1. cubic Nb$_3$Co in Pm$\bar{3}$n, neutral cobalt-on-niobium antisite defect, 32-site supercell, μ_Nb at the Nb-rich limit: DFT-PBEsol formation energy 0.75 eV
2. Mg2CuGaS4 in I-42m: rMS-RPBEl computed widest gap near the Fermi level 1.967 eV, computed gap between filled and empty levels 1.967 eV
3. monoclinic Pt$_4$Sn in C2/c, neutral vacancy on the tin sublattice, 30-site supercell, μ_Pt at the Pt-rich limit: DFT (r2SCAN) formation energy 1.24 eV
4. beta-lead(IV) oxide in P4$_2$/mnm, substitutional strontium impurity at the lead site, 1-in-8 replacement: DFT-PBEsol (remark: doubtful) substitution energy -0.29 eV
5. NaCaTlSn in F-43m: DFT (r2SCAN) lattice constant a 7.623 Å, density 5.791 g/cm³, mean distance to the nearest neighbour 3.301 Å, mean distance from Na to its 8 nearest neighbours 3.301 Å
6. orthorhombic Ti$_3$Mo$_{13}$ in Amm2, neutral vacancy on the molybdenum sublattice (site 4 of 7), 32-atom simulation cell: DFT (LDA) density of states within about 0.4 eV of the Fermi level 0.781 states/eV per atom
7. tetragonal WFe$_2$Ni(100) surface in I$\bar{4}$m2, 5.4 Å thick: hybrid DFT (HSE06) computed band gap 0.00 eV
8. Al2InGaP3Sb in Amm2: DFT-PBEsol electron effective mass 0.17 electron masses
9. cubic WAl(110) surface in Fd$\bar{3}$m, 8.8 Å thick: DFT (LDA) density of states within about 0.2 eV of the Fermi level 0.600 states/eV per atom
10. tetragonal Sc$_4$TiN$_4$ in I4/m: hybrid DFT (HSE06) density of states within about 0.4 eV of the Fermi level 0.356 states/eV per atom
11. tetragonal FrAuCl$_3$ in I4/mmm: hybrid DFT (HSE06) computed widest gap near the Fermi level 1.986 eV, computed gap between filled and empty levels 1.522 eV
12. tetragonal Ag$_2$SiAs$_2$(110) surface in I$\bar{4}$2d, 14.4 Å thick: r2SCAN+D3(BJ)-ATM ionization energy 5.03 eV
13. orthorhombic Pb$_3$SnSe$_4$ in Cmmm, substitutional bismuth impurity at the lead site (site 2 of 2), 16.7% Bi doping: optB86b-vdW (remark: doubtful) net spin moment of the cell 0.000 μB, largest spin moment on one atom 0.000 μB
14. triclinic Ta$_2$Nb$_2$As$_3$P$_5$ in P1: DFT (LDA) computed band gap 0.00 eV
15. perovskite KTO: DFT (r2SCAN) shear modulus (Hill average) 134.9 GPa, Young's modulus (Hill average) 333.3 GPa, elastic constant C11 462.5 GPa, elastic constant C12 83.84 GPa, elastic constant C44 107.2 GPa, Poisson's ratio (Hill average) 0.235; vs measured: shear modulus = 124 GPa, Young's modulus = 316 GPa, C11 = 431 GPa (cubic, single crystal, 298 K), C12 = 102.7 GPa (cubic perovskite, single crystal, Brillouin scattering), C44 = 109 GPa (at room temperature), Poisson's ratio = 0.27
16. tetragonal PtSe(101) surface in P4$_2$/m, 9.6 Å thick: hybrid DFT (HSE06) electron affinity 4.86 eV